First-principles data

According to r2SCAN+rVV10, Ba3V2S8 (space group R-3m, no. 166) has a volume of 26 Å³ per atom.
According to r2SCAN, Mg2Te2O7 (space group Cm, no. 8) has a volume of 13 Å³ per atom.
In the lab, GeO2 (P42/mnm) shows a volume of 9.22 Å³/atom (diffraction). According to r2SCAN, α-PbO2-type germanium dioxide has a volume of 9 Å³ per atom.
In the lab, Y2MgCu2 (P4/mbm) shows a volume of 21.76 Å³/atom (diffraction). At the r2SCAN level, Y2MgCu2 (space group P4/mbm, no. 127) shows a volume of 22 Å³ per atom.